PBEsol0 run on Br2CuHMg (P2/m) finished: computed band gap = 3.8 eV
GW (G0W0@PBE) run on cubic double perovskite Ba2NbO6Y finished: computed band gap = 4.5 eV; vs lab value: band gap = 3.8 eV (powder, diffuse reflectance)
HSE06@PBE run on lithium indium oxide LiInO2 (I41/amd), under biaxial strain of +3.6% in the (001) plane finished: computed band gap = 3.3 eV; vs lab value: unstrained LiInO2 (tetragonal, I41/amd): band gap = 4.0 eV (powder, UV-vis diffuse reflectance)
PBE run on In2Ga5P7 (R3m), +1.5% biaxial strain in the (0001) plane, other dimensions held finished: computed band gap = 0.7 eV
PBEsol run on hafnium zirconium niobium nitride HfZrNbN3 (Imm2), -1% uniaxial strain parallel to [100] finished: computed band gap = 0.0 eV
vdW-DF-C09 run on GeNiP2Se6 (C2), using the NiP2SnSe6 cell parameters finished: computed band gap = 0.0 eV
PBEsol run on HfSiO4 (P21), -3% biaxial strain in the (001) plane, other dimensions held finished: computed band gap = 4.8 eV; vs lab value: unstrained HfSiO4 (amorphous): band gap = 6.0 eV
HSE06 run on scandium aluminum gallium nitride Sc2AlGaN4 (P4/mmm) finished: computed band gap = 1.3 eV
LDA run on Ga3AlN4 (Pm), +2.4% uniaxial strain along [010] finished: computed band gap = 2.4 eV; vs lab value: Al0.25Ga0.75N (alloy, amorphous): optical gap = 4.1 eV (film, from transmission cutoff near 300 nm, UV-visible transmission)
GW (G0W0@LDA) run on silver niobium oxide AgNbO3 (Pm-3m) finished: computed band gap = 2.5 eV; vs lab value: AgNbO3 (perovskite): band gap = 2.8 eV
r2SCAN+D3(BJ) run on lithium silver chloride Li4AgCl5 (R-3m) finished: computed band gap = 3.7 eV
PBE run on tin lanthanum tantalum oxide Sn2LaTaO6 (C2/m) finished: computed band gap = 1.5 eV
PBE0@PBE run on rock-salt NaF (Fm-3m), +4.5% shear strain between [001] and [110] finished: computed band gap = 8.9 eV; vs lab value: unstrained NaF (NaCl structure, Fm-3m): band gap = 11.6 eV
HSE06 run on wurtzite MgSe (P63mc) finished: computed band gap = 3.5 eV; vs lab value: MgSe (zinc blende, F-43m): band gap = 4.05 eV (300 K)
GW (G0W0@PBE) run on wurtzite SZn finished: computed band gap = 3.2 eV; vs lab value: band gap = 3.91 eV (2H, 2 K, gap at Gamma)
HSE06@PBE run on rutile GeO2 (P42/mnm) finished: computed band gap = 3.0 eV; vs lab value: band gap = 4.68 eV (rutile)
PBEsol run on hafnium zirconium nitride HfZr2N3 (Cm), -1.2% uniaxial strain parallel to [001] finished: computed band gap = 0.0 eV
PBE+U run on LiNbO3-type MgO3Ti (R3c) finished: computed band gap = 4.0 eV; vs lab value: MgO3Ti (R-3): band gap = 3.7 eV (298 K)
LDA run on zirconium rhodium aluminum antimonide Zr2Rh4AlSb (R-3m) finished: computed band gap = 0.0 eV
WC run on Sr2MgB2O6 (C2/m), +1.5% biaxial strain in the (010) plane, other dimensions held finished: computed band gap = 4.3 eV; vs lab value: unstrained Sr2MgB2O6 (C2/m): optical gap = 7.21 eV (single crystal, UV cut-off edge in transmission)
PBE run on BaO3Si (Amm2), under biaxial strain of -2% in the (001) plane finished: computed band gap = 3.5 eV
PBE run on tetragonal STl (I4/mcm) finished: computed band gap = 0.6 eV; vs lab value: band gap = 0.9 eV
HSEsol run on yttrium scandium gallium nitride YSc2Ga2N5 (R3m), using the YSc2In2N5 cell parameters finished: computed band gap = 2.1 eV
HSE06@PBE run on wurtzite CdS (P63mc), initialized in the wurtzite phase finished: computed band gap = 2.0 eV; vs lab value: band gap = 2.45 eV (wurtzite, direct)
r2SCAN run on CSi (P-6m2) finished: computed band gap = 0.0 eV; vs lab value: CSi (4H polytype, P63mc): band gap = 3.26 eV
LDA run on SSe2 (C2), under biaxial strain of -1% in the (001) plane finished: computed band gap = 0.5 eV
PBEsol run on Ba2ClF2I (P4mm) finished: computed band gap = 4.3 eV
r2SCAN+D3(BJ) run on alpha-AsS, shear strain of +1.8% between the [010] and [001] directions finished: computed band gap = 1.8 eV; vs lab value: unstrained AsS (realgar, P21/c): band gap = 2.5 eV
r2SCAN+rVV10 run on niobium vanadium oxide Nb3VO8 (P2/m), under biaxial strain of -4.5% in the (001) plane finished: computed band gap = 0.0 eV
LDA run on lead calcium molybdenum oxide Pb2CaMoO6 (Fm-3m) finished: computed band gap = 1.6 eV
r2SCAN run on Hf2Se3Te (P3m1) (remark: doubtful: the gap is so narrow that the bands may be crossed or inverted) finished: computed band gap = 0.1 eV
RPBE run on Ca2ZnBi2 (Ibam) finished: computed band gap = 0.0 eV